- Ni12PtFe3 (P4/mmm, tetragonal): HSE06 cell volume per atom 11 Å^3/atom
- Ag3Au2 (I4/mmm, tetragonal): PBEsol cell volume per atom 17 Å^3/atom
- Rh5Hf (Cmmm, orthorhombic), under 8 GPa pressure: PBEsol cell volume per atom 14 Å^3/atom
- Ag8Ni (I4/mmm): MACE-MPA-0 (machine-learned potential) cell volume per atom 17 Å^3/atom
- Ag5MgSr (I-4m2, tetragonal), ε_biax = -1% in the (001) plane: PET-MAD-S 1.6 (machine-learned potential) cell volume per atom 20 Å^3/atom
- TiHf4Se5Te5 (P3m1, trigonal), uniaxial strain ε = -1.5% along [1-100]: rev-vdW-DF2 cell volume per atom 26 Å^3/atom
- ordered InAs0.2Sb0.8 (R-3m, rhombohedral), under 4 GPa pressure: PBEsol cell volume per atom 25 Å^3/atom
- C2H6Zn (P2_1/c, monoclinic), under 2 GPa pressure: MACE-MPA-0+D3(BJ) (machine-learned potential) (remark: doubtful: it relaxed to a cell whose proportions differ from the given one's by over 8%) cell volume per atom 9 Å^3/atom
- Sc2H2ClBr3 (P3m1, trigonal): HSE06+D3 cell volume per atom 19 Å^3/atom
- TaGd6O12 (R-3, rhombohedral): PBEsol cell volume per atom 14 Å^3/atom
- NbKS3 (Pm-3m, cubic): vdW-DF3-opt2 cell volume per atom 23 Å^3/atom
- SrSiS3 (Pm-3m, cubic): r2SCAN cell volume per atom 20 Å^3/atom
- CuNiAsO (P4/nmm, tetragonal): r2SCAN cell volume per atom 15 Å^3/atom
- ordered Hg0.25Cd0.75Te (R3m, rhombohedral): PBEsol cell volume per atom 34 Å^3/atom
- La3Mg4Tb (P4/mmm): HSEsol cell volume per atom 30 Å^3/atom
- Co2NiTa (P4/mmm, tetragonal): EAM (force field) cell volume per atom 12 Å^3/atom
- Ni3Sn (Fm-3m): r2SCAN-L cell volume per atom 13 Å^3/atom; vs experimental value: volume 13.37 Å³/atom (diffraction)
- Os4MnV5 (P4/mmm, tetragonal): r2SCAN cell volume per atom 13 Å^3/atom
- Ni5Rh4Co2 (P-1, triclinic): HSE06 (remark: doubtful) cell volume per atom 13 Å^3/atom
- Al3Co2 (P-3m1, trigonal): WC cell volume per atom 13 Å^3/atom
- Al3RhIr2Zr3 (P-62m, hexagonal): PET-MAD-S 1.6 (machine-learned potential) cell volume per atom 17 Å^3/atom
- NbMo3Se7Te (P3m1): r2SCAN+D3(BJ) cell volume per atom 21 Å^3/atom
- C6H18N8O6S2 (P-1, triclinic), ε_biax = -1.2% in the (001) plane: rVV10 cell volume per atom 9 Å^3/atom; vs experimental value: unstrained C6H18N8O6S2 (P-1): volume 9.19 Å³/atom (100 K, diffraction)
- Zn2Hg4SnCdTe8 (Cm, monoclinic): r2SCAN cell volume per atom 33 Å^3/atom
- C2Cl4N3Bi (Cmcm): r2SCAN+D3(BJ) cell volume per atom 20 Å^3/atom
- AgNi4Se8 (F-43m, cubic), uniaxial strain ε = +1.6% along [111]: HSE06 cell volume per atom 20 Å^3/atom
- BiAgCa2Se4 (P2/m, monoclinic): SCAN cell volume per atom 26 Å^3/atom
- ordered Sn0.45Ge0.15Si0.4 (C2, monoclinic), uniaxial strain ε = +1% along [001]: PBEsol cell volume per atom 27 Å^3/atom
- V2GaInO8 (P-1, triclinic): PBEsol cell volume per atom 10 Å^3/atom
- Cd6S2Se3Te (Pm, monoclinic), uniaxial strain ε = -1.6% along [001]: r2SCAN cell volume per atom 28 Å^3/atom
- NbRb2Br6 (C2/m, monoclinic): MACE-MPA-0 (machine-learned potential) cell volume per atom 36 Å^3/atom
- D022 NbPd3 (I4/mmm), +2.4% biaxial strain in the (001) plane: SCAN cell volume per atom 15 Å^3/atom; vs experimental value: unstrained NbPd3 (I4/mmm): volume 15.01 Å³/atom (diffraction)